DFT results

With rSCAN, we obtain for Ti [Fm-3m] a volume of 17.3 A^3/atom. As measured, Ti (P63/mmc) has a volume of 17.64 Å³/atom (diffraction). With MS2, we obtain for NbHf₃O₈ [P4̄m2] a volume of 10.8 A^3/atom. Calculations on PdSi₃P₄ [I4̄2m] with r2SCAN meta-GGA yield an E_form of -0.25 eV per atom. Calculations on AlY₄S₃ [I4/mmm] (lattice parameters set to Y₄InS₃ values) with r2SCAN meta-GGA yield a near-Fermi-level density of states (DOS, window half-width ≈ 0.2 eV) of 0.254 states/eV per atom, a Voigt–Reuss–Hill shear modulus of 47.95 GPa, an E_VRH of 116.9 GPa, a second-order elastic constant C11 of 162.6 GPa, a second-order elastic constant C12 of 21.63 GPa and a second-order elastic constant C13 of 20.79 GPa.